Formula & Symmetry & System & experimental value & Theory & Result \\
\hline
tetragonal ordered In$_{0.5}$Al$_{0.5}$P & P$\bar{4}$m2, No. 115 & -2% [001] uniaxial strain & In0.5Al0.5P (zincblende random alloy, F-43m): smallest direct gap = 2.6 eV (film, low-temperature optical absorption) & B3PW91 & calculated band gap E$_{g}$ 2.9 eV \\
trigonal Al$_{3}$P$_{2}$As & P3m1, No. 156 & -0.75% [0001] uniaxial strain & - & DFT-PBEsol & lattice parameter along the a axis 3.924 Å; c 9.523 Å; theoretical density 2.848 g cm⁻³; average nearest-neighbor distance 2.376 Å; minimum first-shell coordination distance d$_{min}$ of Al 2.360 Å; largest Al–ligand distance in the first coordination shell 2.445 Å \\